{"formula": "LaPt", "sg": "P6₃/mmc, No. 194", "xc": "rev-vdW-DF2", "volume [Å³ per atom]": 26.9}
{"formula": "Ti₃Cr₃C₄", "sg": "P3m1, No. 156", "xc": "GGA-PBEsol", "volume [Å³ per atom]": 10.7}
{"formula": "Sc₂AsTe", "sg": "R3̄m, No. 166", "case": "+2% uniaxial deformation along [112̄0]", "xc": "CHGNet 0.3.0 (machine-learned potential)", "volume [Å³ per atom]": 23.4}
{"formula": "KAlTe2", "sg": "P42/m", "xc": "HSE06 hybrid DFT", "volume [Å³ per atom]": 49.7}
{"formula": "BaAg₂SiS₃Se", "sg": "P2₁, No. 4", "xc": "r2SCAN meta-GGA", "volume [Å³ per atom]": 23.9}
{"formula": "MoS₂", "sg": "P6̄m2, No. 187", "xc": "r2SCAN+D3(BJ)", "volume [Å³ per atom]": 18.4, "experiment": "MoS2 (R3m): volume = 17.73 Å³/atom (diffraction)"}
{"formula": "Y₄Co₃Zn", "sg": "Pmm2, No. 25", "xc": "MACE-MPA-0 (machine-learned potential)", "volume [Å³ per atom]": 21.1}
{"formula": "KLiTlAs", "sg": "R3m, No. 160", "xc": "GGA-PBEsol", "volume [Å³ per atom]": 27.7}
{"formula": "TaWS₂Te₂", "sg": "P3m1, No. 156", "xc": "rev-vdW-DF2", "volume [Å³ per atom]": 21.9}
{"formula": "CdZn₃Se₂Te₂", "sg": "R3m, No. 160", "xc": "r2SCAN meta-GGA", "volume [Å³ per atom]": 22.2}
{"formula": "La₂NiHfO₆", "sg": "R3̄, No. 148", "xc": "CHGNet 0.3.0 (machine-learned potential)", "remark": "not the ground state", "volume [Å³ per atom]": 13.2}
{"formula": "Nb2TaVSn4Sb4", "sg": "I4mm", "xc": "r2SCAN meta-GGA", "volume [Å³ per atom]": 21.6}
{"formula": "MoRu₅", "sg": "Cmmm, No. 65", "case": "1.5 GPa", "xc": "revTPSS", "volume [Å³ per atom]": 13.7}
{"formula": "Ti₄FeCu₃", "sg": "P4/mmm, No. 123", "xc": "GGA-PBEsol", "volume [Å³ per atom]": 13.6}
{"formula": "Rh7Zn", "sg": "Fm-3m", "xc": "r2SCAN meta-GGA", "volume [Å³ per atom]": 13.7}
{"formula": "TiS₃", "sg": "Cmcm, No. 63", "xc": "GFN1-xTB (tight binding)", "remark": "doubtful: it relaxed to a cell whose proportions differ from the given one's by over 8%", "volume [Å³ per atom]": 16.2, "experiment": "TiS3 (P21/m): volume = 18.12 Å³/atom (293 K, diffraction)"}